DFT results

Sb₈SeS₅Te₆ (space group Pm, #6) by rev-vdW-DF2 -> average volume per atom 28.5 Å³/atom
lithium hexafluorotantalate (LiTaF₆) (space group P4₂/mcm, #132) by hybrid DFT (HSE06) -> average volume per atom 12.5 Å³/atom
Hf₃IrPdIn₃ (space group P6̄, #174) by SevenNet-l3i5 (machine-learned potential) -> average volume per atom 20.5 Å³/atom
HfZr₂Cu (space group P4/mmm, #123) by DFT (PBEsol) -> average volume per atom 19.3 Å³/atom
C₄H₅N₃Se₅ (space group P1̄, #2) by HSE06+D3(BJ) -> average volume per atom 15.5 Å³/atom
potassium hexachlorocadmate (K₄CdCl₆) (space group R3̄c, #167), under biaxial strain of -1.5% in the (0001) plane by DFT (PBEsol) -> average volume per atom 27.4 Å³/atom; vs measured: unstrained K4CdCl6 (R-3c): volume 28.19 Å³/atom (diffraction)
V₆MoFe (space group P4/mmm, #123) by SCAN+rVV10 -> average volume per atom 12.9 Å³/atom
Y₂TiHf₃Ir₆ (space group Immm, #71) by hybrid DFT (HSE06) -> average volume per atom 17.6 Å³/atom
SnPd3Te2Se6 (space group P1) by PET-OMAD-S (machine-learned potential) -> average volume per atom 21.5 Å³/atom
Mg₄CoSTe₄ (space group I4̄, #82) by DFT (r2SCAN) -> average volume per atom 29.9 Å³/atom
Ni₂Pd₄Ge₃ (space group Amm2, #38), under biaxial strain of +1% in the (001) plane by MACE-MPA-0 (machine-learned potential) -> average volume per atom 14.6 Å³/atom
V₅AuC₂ (space group Immm, #71) by hybrid DFT (HSE06) -> average volume per atom 11.5 Å³/atom
CuZrP2 (space group P4/nmm), at 1.5 GPa by DFT (PBEsol) -> average volume per atom 14.5 Å³/atom
SrBi₂O₄ (space group C2/m, #12), P = 2 GPa by PET-OMAD-S+D3(BJ) (machine-learned potential) -> average volume per atom 15.9 Å³/atom
K₄Ca₄AsP₃ (space group Pmm2, #25) by PET-OMat-S (machine-learned potential) -> average volume per atom 32.3 Å³/atom
OsIn₃ (space group P4₂/mnm, #136) by HSEsol -> average volume per atom 22.0 Å³/atom